Computed values

According to DFT (r2SCAN), orthorhombic BiCsLi<sub>4</sub>RbSb (Pmm2, orthorhombic) (at a pressure of 4 GPa) (remark: without LO-TO splitting) has a top zone-centre optical mode of 439 cm⁻¹. According to SG4, CsInSe2 (I-4m2) has a formation enthalpy of -0.83 eV/atom. According to DFT-PBEsol, orthorhombic CoIrLaV<sub>2</sub> (Cmcm, orthorhombic) has an incompressibility of 146 GPa. In the lab, O2Sn (P42/mnm) shows a band gap of 3.5 eV (n-type electrode). According to QSGW, rutile O<sub>2</sub>Sn has a calculated smallest valence-to-conduction band gap at the same k-point of 4.110 eV. According to DFT-PBEsol, monoclinic PdPt<sub>3</sub>Te<sub>4</sub> (C2/m, monoclinic) has a softest optical mode frequency at q = 0 (negative if unstable) of 44.58 cm⁻¹. Experiment gives unstrained B2Ru (Pmmn) a volume of 8.97 Å³/atom (diffraction). According to MACE-MPA-0 (machine-learned potential), orthorhombic B<sub>2</sub>Ru (Pmmn, orthorhombic) (-1% biaxial strain parallel to (100)) has an average volume per atom of 8.8 Å^3/atom. According to PET-MAD-S 1.6 (machine-learned potential), LaPdZnGe2 (I-4m2) (+1% biaxial strain in the (110) plane) has a softest optical mode frequency at q = 0 (negative if unstable) of 31.12 cm⁻¹. At the DFT-PBEsol level, Au5Cu (P-3m1) shows a phonon-limited basal-plane resistivity at 300 K of 2.695 μΩ cm, a 300 K lattice-scattering resistivity along c of 3.391 μΩ cm, an electron-phonon coupling constant λ of 0.183 and an electronic MFP λ<sub>e</sub> (T = 300 K) of 30.73 nm. According to DFT (LDA), tetragonal ordered InP<sub>0.25</sub>As<sub>0.25</sub>Sb<sub>0.5</sub> (I-42m, tetragonal) has an average volume per atom of 29.8 Å^3/atom. According to DFT-PBEsol, orthorhombic N<sub>5</sub>PRb<sub>2</sub> (Fmmm, orthorhombic) has a shear sound speed (polycrystalline) of 1.790 km/s and a Θ<sub>D</sub> (elastic) of 220.6 K. At the DFT-PBEsol level, orthorhombic AlHf<sub>2</sub>Si<sub>2</sub> (Immm, orthorhombic) shows an incompressibility of 147 GPa. According to DFT-PBEsol, tetragonal Ag<sub>2</sub>AuZn (I-4m2, tetragonal) has a single-crystal elastic constant C13 of 121.1 GPa, a single-crystal elastic constant C33 of 148.9 GPa, a single-crystal elastic constant C44 of 45.45 GPa, a directionally averaged bare plasma frequency of 8.663 eV, an unscreened plasma energy in the basal plane of 8.424 eV and a ħω_p,c of 9.121 eV. At the PET-OMat-S (machine-learned potential) level, MgZn3Zr4Rh4 (I4mm) (-2.4% uniaxial strain along [001], other dimensions held) shows a softest optical mode frequency at q = 0 (negative if unstable) of 66.21 cm⁻¹. According to DFT-PBEsol, Ba2GeO4 (I4/mmm) (-1% uniaxial strain along [001]) has an average volume per atom of 14.5 Å^3/atom. At the hybrid DFT (HSE06) level, orthorhombic Au<sub>3</sub>Ca<sub>2</sub>Ga (Pmm2, orthorhombic) shows a Θ<sub>D</sub> (elastic) of 175.4 K. According to r2SCAN+D3(BJ), rhombohedral BSTa (R-3m, rhombohedral) has a formation enthalpy of -1.08 eV/atom. According to DFT-PBEsol, tetragonal AlIn<sub>6</sub>P<sub>7</sub> (I-4m2, tetragonal) (remark: doubtful) has an ε(0) of 13.6. At the DFT (r2SCAN) level, rhombohedral N<sub>3</sub>WY (R3c, rhombohedral) (uniaxially strained by -2% along [11-20]) shows a strain energy of 2.512 meV/atom and a σ (uniaxial, tension positive) of -3.807 GPa. According to SevenNet-0 (machine-learned potential), Zr4GaO2S (P-6m2) (remark: without LO-TO splitting) has a top zone-centre optical mode of 397 cm⁻¹. At the PET-OMAD-S (machine-learned potential) level, hexagonal LiSiZr (P-6m2, hexagonal) shows a formation enthalpy of -0.49 eV/atom. At the DFT (r2SCAN) level, orthorhombic Ag<sub>3</sub>Ni<sub>5</sub> (Cmmm, orthorhombic) shows a formation enthalpy of 0.32 eV/atom. According to DFT (LDA), ReS8Sn2Zr (C2/m, monoclinic) has an average volume per atom of 21.8 Å^3/atom. At the hybrid DFT (HSE06) level, cubic AuCuDy<sub>2</sub> (Fm-3m, cubic) (strained +1.5% in shear between [110] and [001]) shows a net magnetization of 2.58 μ_B/atom. According to optB86b-vdW, Mg4La2Zn3Hg (Amm2) has a density of states N(E) averaged over approximately E<sub>F</sub> ± 0.4 eV of 0.768 states/eV per atom. According to DFT (LDA), monoclinic CMo<sub>2</sub>N<sub>2</sub>Ta (Cm, monoclinic) has a calculated electronic band gap of 0.00 eV. At the DFT (r2SCAN) level, NaHg2GaS4 (I-42m) shows a formation enthalpy of -0.68 eV/atom. According to GFN1-xTB (tight binding), TiSi3C4 (P3m1) has a single-crystal elastic constant C13 of 97.54 GPa, a single-crystal elastic constant C33 of 337.1 GPa, a single-crystal elastic constant C44 of 61.66 GPa, a Voigt-Reuss-Hill Poisson ratio ν<sub>VRH</sub> of 0.292, a longitudinal sound velocity v<sub>l</sub> (polycrystalline) of 9.698 km/s and a shear sound speed (polycrystalline) of 5.255 km/s. According to hybrid DFT (HSE06), rhombohedral CuPSSi (R3m, rhombohedral) (remark: doubtful: it includes the strain energy of another functional's geometry) has a formation enthalpy of -0.42 eV/atom. According to optPBE-vdW, zincblende AlP (-1.5% biaxial strain parallel to (111)) has a strain energy of 5.717 meV/atom and an average of the two in-plane principal stresses (tension taken as positive) of -2.919 GPa. At the hybrid DFT (HSE06) level, trigonal Al<sub>3</sub>AsNP (P3m1, trigonal) (+1% biaxial strain parallel to (11-20)) shows a calculated electronic band gap of 0.00 eV. According to hybrid DFT (HSE06), orthorhombic FePt<sub>2</sub> (Immm, orthorhombic) (remark: doubtful: it relaxed to a cell whose proportions differ from the given one's by over 8%) has a calculated electronic band gap of 0.00 eV. At the DFT-PBEsol level, monoclinic Au<sub>2</sub>CdSe<sub>2</sub>SiTe<sub>2</sub> (C2, monoclinic) shows a shear sound speed (polycrystalline) of 1.267 km/s and a Θ<sub>D</sub> (elastic) of 142.8 K.